Calculated properties

At the DFT-PBEsol level, the (221) surface plane of Nb6GaTe [Pm-3] shows a surface formation energy of 2.13 J/m^2.
According to anisotropic Eliashberg theory in PBEsol, rock-salt HfC [Fm-3m] has a critical temperature within the anisotropic Migdal–Eliashberg formalism of 0.0 K.
At the r2SCAN+D4 level, Hg2NbOF5 [P1] shows a theoretical density of 6.60 g cm⁻³ and an energy relative to competing phases of -38 meV atom⁻¹.
According to DFT (r2SCAN), zinc-blende ZnS has an electron density-of-states effective mass of 0.196 m_0, a lightest principal electron mass of 0.202 m_0, a m*e along the heaviest axis of 0.202 m_0, a vertical energy gap from the conduction band edge to the next band up of 4.27 eV, a density of states effective mass of holes mdh of 2.269 m_0 and a smallest principal effective mass of holes of 0.775 m_0. In the lab, it shows an electron mass of 0.2 m_e (infrared cyclotron resonance in pulsed fields) and a hole mass of 0.59 m_e (zincblende, 300 K).
According to r2SCAN with spin-orbit coupling, by independent particles and with the shift to HSE06's gap, where absorption reaches 1 per μm, NaSbSe2 [C2/c] (gap: HSE06, wavelength: 589, thickness: 500) has an absorption onset (α = 1 μm⁻¹) with SOC of 1.10 eV.
According to r2SCAN, from the optical spectrum, Cs2MoAs2 [R-3] has a ħω_p (Drude) of 1.43 eV.
At the DFT (r2SCAN) level, Na3Cu3O2Te [R-3m] shows a theoretical density of 4.39 g cm⁻³, an energy relative to competing phases of 321 meV atom⁻¹ and a cohesive energy per atom of 3.22 eV per atom.
At the phonons alone in r2SCAN, at 300 K level, Hf2TcIn [P4/mmm] shows a 300 K mean free path of conduction electrons of 13.7 nm.
According to r2SCAN with independent particles and HSE06's gap, where absorption reaches 1 per μm, NaPbSeBr [P4/nmm] (gap: HSE06, wavelength: 589, thickness: 500) has an absorption onset (α = 1 μm⁻¹) of 1.56 eV.
According to r2SCAN+rVV10, NaCaBi [P63/mmc] has a theoretical density of 5.12 g cm⁻³, an energy relative to competing phases of 11 meV atom⁻¹, a cohesive energy per atom of 2.79 eV per atom and a density of states at the Fermi level of 0.00 per eV per atom.
At the vdW-DF3-opt2 level, PbGe4S5 [P3m1] shows a magnetic moment per atom of 0.00 μ_B/atom.
According to r2SCAN+D4, CuHgSBr [Pmc21] has an enthalpy of formation of -0.37 eV per atom.
At the DFT-PBEsol level, Zr3Re3SiP2 [P-62m] shows a bulk resistivity at room temperature of 48.7 μΩ cm.
At the r2SCAN+D4 level, Sb3O5F3 [P1] shows an enthalpy of formation of -1.77 eV per atom.
According to DFT-PBEsol, SrPdPtH3 [I4mm] has a volume per atom of 11.6 Å3/atom.
According to a learned potential, which relaxed it where DFT didn't, CaAg2 [P63/mmc] has a MLIP-optimized volume of 21.70 Å3/atom, a MLIP formation energy of the MLIP-relaxed structure of -0.215 eV per atom and a MLIP E_hull (MLIP-relaxed structure) of 6 meV atom⁻¹.
At the DD-r2SCANH with spin-orbit coupling level, SrHgO2 [R-3m] shows a computed band gap Eg of 5.15 eV.
At the hybrid DFT (HSE06) level, K2PdH4 [I4/mmm] shows a computed minimum vertical gap between the valence and conduction bands of 3.91 eV.
At the DFT (r2SCAN) level, PtTl2 [I4/mcm] shows a logarithmic average phonon frequency ω_log in r2SCAN of 5.5 meV, an intrinsic London penetration depth calculated with r²SCAN of 53 nm, a clean-limit coherence length (r2SCAN) of 255 nm, a relative width of the superconducting gap distribution on the Fermi surface (r2SCAN functional) of 32 % and an electron–phonon coupling constant times mean square phonon energy in r2SCAN of 34 meV².
According to DFT (r2SCAN), CaPtAs [P-6m2] has a volume per atom of 21.3 Å3/atom.
At the DFT (r2SCAN) level, KAg2PS4 [I-42m] (gap: HSE06, wavelength: 589, thickness: 500) shows a computed Kane energy parameter of the lowest vertical band-to-band transition of 0.00 eV.
According to DFT (r2SCAN), MgMo2N3 [R-3m] has a theoretical density of 7.31 g cm⁻³, a cohesive energy per atom of 5.35 eV per atom and a density of states at the Fermi level of 0.194 per eV per atom.
According to DFT (r2SCAN), Na9Li16Lu6Ir5 [P4/mmm] has a magnetic moment per atom of 0.00 μ_B/atom.
At the r2SCAN+rVV10 level, LiWO2N [Cc] shows a theoretical density of 7.55 g cm⁻³, an energy relative to competing phases of 77 meV atom⁻¹ and a cohesive energy per atom of 5.88 eV per atom.
According to r2SCAN+rVV10, lead tellurite [P21/c] has a computed minimum vertical gap between the valence and conduction bands of 3.00 eV.
According to DFT (r2SCAN), γ-lithium iron(III) oxide [I41/amd] has an enthalpy of formation of -1.91 eV per atom. Measurements on LiFeO2 (cubic, Fm-3m) find a formation enthalpy of -769 kJ/mol (298 K).
At the DFT (r2SCAN) level, YRhSi2 [Immm] shows a magnetic moment per atom of 0.00 μ_B/atom.
At the HSE06+D3 level, Mg2TeI2 [R-3m] shows an enthalpy of formation of -1.13 eV per atom.
At the r2SCAN+rVV10, averaged at 300 K level, Rb4BaAs2Se [I4/mcm] shows a ⟨mh*⟩ of 0.57 m_0.
At the DFT (r2SCAN) level, ZrMoC2 [P63/mmc] (no spin) shows a theoretical density of 7.68 g cm⁻³, a cohesive energy per atom of 7.23 eV per atom and a density of states at the Fermi level of 0.03 per eV per atom.
According to DFT (r2SCAN), Li3P2 [Immm] has a magnetic moment per atom of 0.00 μ_B/atom.
According to hybrid DFT (HSE06), Cu2NiMnO6 [R3] has a maximum on-site magnetic moment of 2.54 μ_B and a net magnetization of 0.12 T.